{"formula": "ordered Cd0.625Zn0.375S0.125Se0.875", "sg": "R3m", "xc": "vdW-DF-cx", "hole conductivity effective mass (directional harmonic mean) [mₑ]": 0.275}
{"formula": "ordered TiGa0.5Al0.5", "sg": "Cmmm", "xc": "PET-OMat-S (machine-learned potential)", "remark": "without LO-TO splitting", "highest-frequency Γ mode without LO–TO splitting [1/cm]": 319}
{"formula": "ordered Cd0.875Hg0.125Se", "sg": "P3m1", "xc": "HSE06@PBE", "theoretical energy gap [eV]": 0.98}
{"formula": "Al5P2As3", "sg": "I-4m2", "case": "-1% uniaxial strain along [100]", "xc": "PBEsol", "minimum optical phonon frequency ω_min at the Γ point (imaginary modes negative) [1/cm]": 73.43, "mean clamped-ion dielectric constant": 9.022, "directionally averaged long-wavelength refractive index": 3.004}
{"formula": "TiTaO4", "sg": "P-421m", "case": "-0.75% (001) biaxial strain", "xc": "r2SCAN", "volume [Å3/atom]": 11.3}
{"formula": "ordered PbZr0.5Hf0.5O3", "sg": "Pmm2", "xc": "r2SCAN", "electron band mass [mₑ]": 0.33}
{"formula": "AuZn3", "sg": "R-3m", "xc": "PET-OMAD-S (machine-learned potential)", "K0 [GPa]": 99}
{"formula": "Pb2HfSnO6", "sg": "P4mm", "xc": "PBEsol", "electron band mass [mₑ]": 0.33}
{"formula": "Ta2S5", "sg": "Pmmn", "xc": "LAK", "remark": "doubtful: it includes the strain energy of another functional's geometry", "E_f [eV atom⁻¹]": -0.95}
{"formula": "hcp Co", "sg": "P63/mmc", "case": "+2% uniaxial strain along [0001]", "xc": "r2SCAN", "electronic DOS in a window of about ±0.2 eV centered on the Fermi energy [states/eV per atom]": 0.777, "Fermi-surface average of vF [10⁵ m/s]": 4.042, "spin polarization around the Fermi energy [%]": -70.40, "max. atomic spin moment ms [μ_B]": 1.931, "experiment": "unstrained Co (P63/mmc): ordered moment = 1.71 μB (powder, for Co)"}
{"formula": "WRu3O8", "sg": "C2/m", "xc": "PBEsol", "minimum first-shell coordination distance d_min of O [Å]": 1.927, "longest O–X distance (X = first-shell neighbor) [Å]": 2.025}
{"formula": "Mn2Pd3Si2", "sg": "Pbam", "xc": "PBE", "magnetic moment [Bohr magnetons per atom]": 1.08}
{"formula": "BaTiO3", "sg": "R-3", "xc": "WC", "volume [Å3/atom]": 14.2, "experiment": "BaTiO3 (R3m): volume = 12.83 Å³/atom (diffraction)"}
{"formula": "Sn2ScTaO6", "sg": "Pmm2", "xc": "r2SCAN+rVV10", "electron band mass [mₑ]": 0.34}
{"formula": "ordered ZnSe0.5Te0.5", "sg": "P3m1", "xc": "PBE", "elastic stiffness constant C13 [GPa]": 26.21, "elastic stiffness constant C33 [GPa]": 95.83, "elastic stiffness constant C44 [GPa]": 19.77, "Poisson's ratio νH in the Hill approximation": 0.290, "polycrystalline longitudinal sound velocity [km s⁻¹]": 3.878, "shear sound speed (polycrystalline) [km s⁻¹]": 2.109}
{"formula": "Pb2ZrSnO6", "sg": "P4mm", "case": "-1.2% uniaxial strain along [001]", "xc": "PBEsol", "unit cell dimension a [Å]": 5.814, "c-axis lattice parameter [Å]": 4.137, "mass density [g cm⁻³]": 8.554, "average nearest-neighbor distance [Å]": 2.137, "minimum first-shell coordination distance d_min of Zr [Å]": 1.981, "longest Zr–X distance (X = first-shell neighbor) [Å]": 2.156}
{"formula": "MgCdZnO3", "sg": "P3m1", "case": "-1% (11-20) biaxial strain", "xc": "PBEsol", "remark": "without LO-TO splitting", "highest-frequency Γ mode without LO–TO splitting [1/cm]": 533}
{"formula": "ordered SnS1.5Se0.5", "case": "nanosheet", "xc": "AM05", "theoretical energy gap [eV]": 1.13}
{"formula": "iron(II) oxide", "sg": "I-4m2", "case": "under 3 GPa", "xc": "MS2", "electronic DOS in a window of about ±0.4 eV centered on the Fermi energy [states/eV per atom]": 0.397, "max. atomic spin moment ms [μ_B]": 2.935, "experiment": "FeO (Fm-3m): ordered moment = 4.03 μB (for Fe, for the composition Fe₀.₉₉O, at 8 K, by neutron diffraction, on a powder)"}
{"formula": "Cs2CuSbF6", "sg": "P4/mmm", "case": "under 5 GPa", "xc": "r2SCAN+rVV10", "theoretical energy gap [eV]": 0.00}
{"formula": "MoReS4", "sg": "Pmma", "xc": "PBE+D3(BJ)", "volume [Å3/atom]": 17.0}
{"formula": "Ga2Al2Sb3As", "sg": "Pm", "xc": "PBE", "remark": "doubtful: the gap is so narrow that the bands may be inverted", "hole conductivity effective mass (directional harmonic mean) [mₑ]": 0.070}
{"formula": "graphite (carbon)", "sg": "P63/mmc", "case": "-1% (0001) biaxial strain", "xc": "GFN1-xTB (tight binding)", "minimum optical phonon frequency ω_min at the Γ point (imaginary modes negative) [1/cm]": 21.14}
{"formula": "Pb2BiTaO6", "sg": "P4/mmm", "xc": "PBE", "remark": "without LO-TO splitting", "highest-frequency Γ mode without LO–TO splitting [1/cm]": 705}
{"formula": "TiNbCN", "sg": "P4/mmm", "xc": "rSCAN", "electronic DOS in a window of about ±0.2 eV centered on the Fermi energy [states/eV per atom]": 0.380, "Fermi-surface average of vF [10⁵ m/s]": 7.274}
{"formula": "nickel monosilicide", "sg": "P213", "case": "in the unit cell of RuSi", "xc": "PBE", "theoretical energy gap [eV]": 0.00, "experiment": "unstrained NiSi (Pnma): band gap = 0 eV (metallic, no gap)"}
{"formula": "Mg2Mn4S5Se", "sg": "P3m1", "xc": "MACE-MPA-0 (machine-learned potential)", "minimum optical phonon frequency ω_min at the Γ point (imaginary modes negative) [1/cm]": 33.71}
{"formula": "RuNiAl2", "sg": "Cmmm", "case": "uniaxially strained by +3% along [100], zero transverse strain", "xc": "PET-MAD-S 1.6 (machine-learned potential)", "strain energy [meV per atom]": 10.80, "applied uniaxial stress (σ > 0 for tension) [GPa]": 8.855}
{"formula": "InGa2AlSb4", "sg": "Pmm2", "xc": "PBEsol", "remark": "without LO-TO splitting", "highest-frequency Γ mode without LO–TO splitting [1/cm]": 321}
{"formula": "W3MoSe8", "sg": "Imm2", "case": "-2% biaxial strain in the (010) plane", "xc": "PBE+D3(BJ)", "volume [Å3/atom]": 19.2}
{"formula": "ordered Zr0.5Ti2.5N2O3", "sg": "Cm", "case": "-0.5% (001) biaxial strain", "xc": "PBE", "hole conductivity effective mass (directional harmonic mean) [mₑ]": 0.893, "strain energy [meV per atom]": 0.854, "average in-plane stress (tensile positive) [GPa]": -1.895}
{"formula": "BaFe2HfO6", "sg": "P4/mmm", "xc": "PW91", "magnetic moment [Bohr magnetons per atom]": 0.50}